* GeP3 (space group R-3m): GGA-PBE calculated energy gap 0.00 eV
* InAlSb2 (space group R3m), (11-20) surface, 4.5 Å film: PBE0@PBE calculated Eg (direct) 2.567 eV
* Si4TaTi (space group C2/m, monoclinic), (100)-oriented surface, 20.4 Å thick layer: GGA-PBEsol average DOS within approximately ±0.2 eV of the Fermi level 0.532 states/eV per atom
* CNb2 (space group Pnma, orthorhombic), (100)-oriented surface, 5.4 Å thick layer: PET-MAD-S 1.6 (machine-learned potential) specific surface energy 3.14 J m⁻²
* Li2TiO3 (space group Immm), (010) surface, 5.9 Å film: GGA-PBEsol electron affinity χ 3.75 eV
* CuSTeZn (space group R3m, rhombohedral), (11-20)-oriented surface, 7.6 Å thick layer: r2SCAN meta-GGA average nearest-neighbor distance 2.306 angstrom, extent of the slab's atomic coordinates along the surface normal 6.056 angstrom, shortest nearest-neighbor distance 2.170 angstrom
* ordered NaSbTe0.5Se1.5 (space group Pm, monoclinic): PW91 (remark: doubtful) hole effective mass (harmonic mean over directions) 0.658 m_0
* HfTiO4 (space group I-4m2): PET-OMAD-S (machine-learned potential) atomic volume 12.6 Å³ per atom
* Cd3Mg3S4Se2 (space group P3m1, trigonal): SevenNet-0 (machine-learned potential) atomic volume 26.0 Å³ per atom
* AgCo4CuNa2O8 (space group P-1, triclinic): r2SCAN meta-GGA (remark: doubtful) electron effective mass 0.99 m_0
* K3SbTe4 (space group I-43m), P substituting for Te, 1 in 16: DFT-LDA (remark: doubtful: it includes the strain energy of another functional's geometry) substitution energy E_sub 1.91 eV
* Na3AgLi4S4 (space group P-43m): SevenNet-0 (machine-learned potential) isotropic aggregate VS 2.262 km/s, Debye characteristic temperature from elastic data 281.1 K
* K2NbO6Sb (space group Amm2, orthorhombic), N atom occupying an O lattice site (N_O) (next to 2 Nb), doped with 16.7% nitrogen: GGA-PBEsol (remark: doubtful) largest on-site spin moment 0.520 μB
* GaP, neutral P vacancy (V_P), 32 atoms per supercell: r²SCAN+D3(BJ)-ATM (remark: doubtful) total spin moment per cell 0.339 μB, largest on-site spin moment 0.019 μB
* AsCaFe2P (space group I4mm, tetragonal), (100)-oriented surface, 3.8 Å thick layer: DFT-LDA (remark: doubtful) average DOS within approximately ±0.2 eV of the Fermi level 1.311 states/eV per atom
* α-F2Pb (space group Pnma, orthorhombic): PW91 calculated energy gap 4.31 eV; vs measured: F2Pb (phase not stated): band gap 5.8 eV (300 K)
* CdZn3S2Se2 (space group Cmm2): GGA-PBEsol (remark: doubtful) mean electronic dielectric constant ε∞ 6.909, orientationally averaged refractive index in the long-wavelength limit 2.628
* GeBi2Te4, neutral Te vacancy (next to 3 Bi) in a sheet, 28-atom cell: GGA-PBEsol thickness excluding van der Waals radii 11.05 angstrom, mean radial displacement of the defect's first coordination shell (positive outward) -0.100 angstrom, maximum host-atom displacement 0.159 angstrom
* LiBiO3 (space group R-3c), (11-20) surface, 8.2 Å film: GGA-PBE specific surface energy 1.01 J m⁻²
* ordered W0.6Mo0.4 (space group Fmmm, orthorhombic), (010)-oriented surface, 8.9 Å thick layer: GGA-PBEsol specific surface energy 3.40 J m⁻²
* ordered W0.5Mo0.5S1.5Se0.5 (space group P3m1, trigonal), neutral W-on-Mo antisite defect (W_Mo), 24 atoms per supercell: PBE0@PBE calculated maximum gap around the Fermi energy 1.898 eV, calculated energy separation between the highest filled and lowest empty states 1.898 eV
* Mg3ZnF8 (space group Pmmm), neutral Zn-on-Mg antisite (site 2 of 3), 36-atom cell, from the pure elements: SevenNet-0+D3(BJ) (machine-learned potential) defect formation enthalpy ΔHf 3.81 eV
* GaN6Sc5 (space group C2/m, monoclinic), (100)-oriented surface, 20.3 Å thick layer: vdW-DF2 VBM depth below vacuum 3.66 eV
* ordered GeSe0.75S0.25 (space group R3m, rhombohedral): GW (G0W0@PBE) calculated energy gap 0.50 eV; vs measured: GeSe0.75S0.25 (alloy, Pnma): band gap 1.27 eV (nanostructure, diffuse reflectance)
* SrLaFe2O6 (space group R32), neutral B interstitial, 40-atom cell: GGA-PBEsol average DOS within approximately ±0.4 eV of the Fermi level 0.393 states/eV per atom, spin polarization near the Fermi level -54.39 %, largest on-site spin moment 2.873 μB
* ordered CdSe0.5Te0.5 (space group P-4m2, tetragonal), As atom occupying a Se lattice site (As_Se), sublattice concentration 1/8: GGA-PBE (remark: doubtful) total spin moment per cell 0.304 μB, largest on-site spin moment 0.043 μB
* O2Ti (space group Imma, orthorhombic), N atom occupying an O lattice site (N_O) (site 1 of 2), 2.78% N doping, +3% biaxial strain in the (100) plane: DFT-LDA total spin moment per cell 1 μB, largest on-site spin moment 0.753 μB
* CMo (space group F-43m, cubic), (110)-oriented surface, 11.5 Å thick layer: GGA-PBE average DOS within approximately ±0.2 eV of the Fermi level 0.541 states/eV per atom
* Cd2HgZn2Se3S2 (space group Cm): Stillinger-Weber (force field) atomic volume 24.5 Å³ per atom
* InN, Cd atom occupying an In lattice site (Cd_In), doped with 5.56% cadmium: r2SCAN meta-GGA (remark: doubtful: the moment doesn't fit the electron count, so bands are partly filled on this k-mesh) total spin moment per cell 0.772 μB, largest on-site spin moment 0.082 μB
* Al2CoNi2 (space group Imm2, orthorhombic): GGA-PBE a-axis length 2.679 angstrom, b-axis length 3.522 angstrom, cell length c 12.78 angstrom, density ρ 6.343 g/cm3, average nearest-neighbor distance 2.416 angstrom, shortest nearest-neighbor distance 2.377 angstrom
* Ta2NbCN2 (space group Amm2), (010) surface, 9.2 Å film: DFT-LDA (remark: doubtful: it includes the strain energy of another functional's geometry) specific surface energy 3.78 J m⁻²